Computed values

ordered CuAl0.5Ga0.5O2 [P-3m1] by LDA -> theoretical smallest direct gap 2.296 eV
pyrochlore cadmium pyroantimonate by HSE06@PBE -> theoretical smallest direct gap 2.244 eV
TlBiS2 [R-3m], +1.5% biaxial strain in the (0001) plane by HSE06@PBE -> theoretical smallest direct gap 0.840 eV; vs measured: unstrained TlBiS2 (R-3m): band gap 0.4 eV
cubic Na3SbSe4 [I-43m], +1.2% biaxial strain in the (001) plane by HSE06 -> theoretical smallest direct gap 1.879 eV
ordered Ge0.5Si0.5C [P-4m2] by LDA -> theoretical smallest direct gap 1.865 eV
ZrSiC2 [P3m1] by HSE06 -> theoretical smallest direct gap 1.916 eV
PbGe3Si2N8 [Pm], -3.6% strain applied along the [010] axis by PBE0@PBE -> theoretical smallest direct gap 2.966 eV
ferroelectric orthorhombic zirconium(IV) oxide, +1.6% strain applied along the [001] axis by r²SCAN+rVV10 -> theoretical smallest direct gap 4.401 eV; vs measured: unstrained ZrO2 (monoclinic, P21/c): smallest direct gap 5.3 eV (electron energy loss spectroscopy)
SiC [P3m1] by GW (G0W0@PBE) -> theoretical smallest direct gap 3.825 eV; vs measured: SiC (3C, F-43m): smallest direct gap 6.0 eV (298 K)
wurtzite ZnS [P63mc], +0.8% uniaxial strain along [11-20] by HSE06@PBE -> theoretical smallest direct gap 3.435 eV; vs measured: unstrained ZnS (2H, P63mc): band gap 3.91 eV (2 K, gap at Gamma)
K2PbO3 (potassium metaplumbate) [Cmcm] by HSE06 -> theoretical smallest direct gap 2.615 eV
YGaAlN3 [Cm], -1.5% strain applied along the [001] axis by HSE06@PBE -> theoretical smallest direct gap 3.657 eV
CdTiO3 [R3c], on the lattice of CdZrO3 by r²SCAN -> theoretical smallest direct gap 2.942 eV; vs measured: unstrained CdTiO3 (Pnma): band gap 2.8 eV (powder, diffuse reflectance)
ordered AgGa0.5Al0.5O2 [P-3m1] by GW (G0W0@PBE) -> theoretical smallest direct gap 3.701 eV
Ge2N2O [Cmc2_1], biaxially strained by +1.6% in the (001) plane by HSE06@PBE -> theoretical smallest direct gap 4.148 eV
Cs2LiSbBr6 [Amm2], +1.5% shear strain between [001] and [100] by GGA-PBE -> theoretical smallest direct gap 0.586 eV